First-principles data

a Pourbaix diagram (r2SCAN+rVV10, with tabulated energies of ions and oxides) gives Ca4HfSi4O14·5H2O (space group P1) (pH: 7) a Pourbaix decomposition energy at pH 7 and 1.23 V of 0.10 eV atom⁻¹, a fraction of non-O, non-H atoms dissolved or released as gas at pH 7 and 1.23 V of 78 % and a volume ratio of oxygen-containing solid products to the parent phase at pH 7 and 1.23 V of 0.2. a Pourbaix diagram (r2SCAN, with tabulated energies of ions and oxides) gives PtGaAl (space group P4/nmm) (pH: 7) a Pourbaix decomposition energy at pH 7 and 1.23 V of 3.97 eV atom⁻¹, a fraction of non-O, non-H atoms dissolved or released as gas at pH 7 and 1.23 V of 0.00 % and a volume ratio of oxygen-containing solid products to the parent phase at pH 7 and 1.23 V of 2.0.